Computed values

We ran DD-r2SCANH+SOC on AsF<sub>4</sub> (P1, triclinic) and found that its computed minimum direct energy gap is 9.505 eV.

When B4P2AsSb (Amm2) (at 7.5 GPa) is calculated with M11-L, the computed minimum direct energy gap is 0.893 eV.

When the sodium copper selenide NaCuSe (Cmcm, orthorhombic) (under an applied pressure of 6 GPa) is calculated with HSE, the computed minimum direct energy gap is 2.946 eV.

When Ba<sub>2</sub>LuPO<sub>6</sub> (Fm-3m, cubic) (same cell size and shape as Ba<sub>2</sub>LuSbO<sub>6</sub>) is calculated with HSE, the computed minimum direct energy gap is 4.424 eV.

We ran LC-ωPBE+SOC on chalcopyrite CuGaTe<sub>2</sub> (I-42d, tetragonal) and found that its computed minimum direct energy gap is 5.245 eV. In the lab, CuGaTe2 (I-42d) shows a band gap of 1.24 eV (at about 300 K).

We ran HSE on InGaAl2N4 (R-3m) (at 10 GPa) and found that its computed minimum direct energy gap is 4.142 eV.

When the barium gallium lead oxide BaGa<sub>2</sub>PbO<sub>6</sub> (R-3, rhombohedral) is calculated with HSE, the computed minimum direct energy gap is 3.964 eV.

We ran GW (G0W0 from HSE06) on cubic Ba2BiTaO6 (Fm-3m) and found that its computed minimum direct energy gap is 4.215 eV. When Ba2BiTaO6 (R-3) is measured, the band gap is 3.2 eV (film, 40 nm, optical absorption).

We ran HSE on In3GaAlAs5 (Cm) (on the lattice of In3GaAlP5) and found that its computed minimum direct energy gap is 1.582 eV.

When the cadmium zinc sulfide Cd<sub>3</sub>ZnS<sub>4</sub> (R3m, rhombohedral) is calculated with HSE, the computed minimum direct energy gap is 2.258 eV.

We ran DFT-LDA on Zn3CdSe4 (Amm2) and found that its computed minimum direct energy gap is 0.761 eV. In the lab, Zn3CdSe4 (alloy, F-43m) shows a band gap of 2.46 eV (film, 15 K, photoluminescence).

When KAgZn3O4 (Cm) (+2.4% biaxial strain in the (010) plane) is calculated with r²SCAN, the computed minimum direct energy gap is 0.647 eV.

When HgSc4As4Se (R3m, rhombohedral) (+3% [11-20] uniaxial strain, lateral dimensions fixed) is calculated with revPBE0+SOC, the computed minimum direct energy gap is 2.737 eV.

When B1 AlN (+2.4% equibiaxial strain in (001), other strain components zero) is calculated with r2SCANh, the computed minimum direct energy gap is 6.586 eV. In experiments on AlN (F-43m), the smallest direct gap is 5.93 eV (film, spectroscopic ellipsometry).

We ran r2SCAN+D3(BJ) on NaBaBO<sub>3</sub> (C2/m, monoclinic) and found that its computed minimum direct energy gap is 4.553 eV.

When Al<sub>4</sub>SiC<sub>4</sub> (P6<sub>3</sub>mc, hexagonal) (under biaxial strain of +0.75% in the (0001) plane) is calculated with HSE, the computed minimum direct energy gap is 2.655 eV, the strain energy per atom is 1.896 meV per atom and the average in-plane stress (tensile positive) is 3.579 GPa. As measured, unstrained Al4SiC4 (hexagonal wurtzite-type Al4SiC4, P63mc) has a smallest direct gap of 3.2 eV (phase modulated spectroscopic ellipsometry).